Computed values

formula	symmetry	system	theory	remark	theoretical band gap E$_g$ [eV]	measured
orthorhombic Mn2 O8 W1 Zr1	Cmmm	-	HSEsol	not the ground state	2.45	-
Be2Si2SbAs3	C2	-	PBEsol0	-	2.04	-
tetragonal Mn1 Ta2	I4/mmm	(001) surface, 19.3 Å slab	r²SCAN+rVV10	-	0.00	-
tetragonal Al4 As6 In4 N1 P1	I$\bar{4}$2m	-	GW (G0W0@HSE06)	-	1.17	-
W2SeTe3	P21/m	sheet, 2 layers	GW (G0W0@PBEsol)	-	1.46	-
monoclinic ordered Sn$_{0.5}$Si$_{0.25}$Ge$_{0.25}$N	Cm	-	evGW0@r²SCAN	-	1.32	-
hexagonal Au3 Rh2 Y3	P$\bar{6}$2m	(10$\bar{1}$0) surface, 6.2 Å slab	HSE06 hybrid DFT	-	0.00	-
cubic Ca3 Cu4 Ga4	I$\bar{4}$3m	-	HSE06 hybrid DFT	-	0.00	-
orthorhombic Al1 Cu6 Zn5	Cmmm	(010) surface, 12.6 Å slab	HSE12s	-	0.00	-
Y4BiTe3	I4/mmm	(100) surface, 15.3 Å film	r²SCAN+SOC	-	0.00	-
Hg2Zn3S5	Imm2	(100) surface, 7.8 Å film	DFT-LDA	-	1.47	-
monoclinic As1 Fe1 Te1	P2$_1$/c	(110) surface, 8.2 Å slab	EV93	-	0.00	-
tetragonal Fe1 Pt1 Sb2 Zr2	I$\bar{4}$2d	-	PBEsol+DMFT	-	0.91	-
monoclinic Sc2 Te1	C2/m	(100) surface, 22.5 Å slab	HSE06 hybrid DFT	-	0.00	-
monoclinic Mo1 Te6 V2	C2/m	-	HSE06+D3(BJ)	-	0.00	-
monoclinic Mg1 O3 Zn2	Cc	(010) surface, 14.5 Å slab	HSE06 hybrid DFT	-	3.32	Mg1 O3 Zn2 (alloy, P63mc): band gap 3.99 eV (film, optical transmission)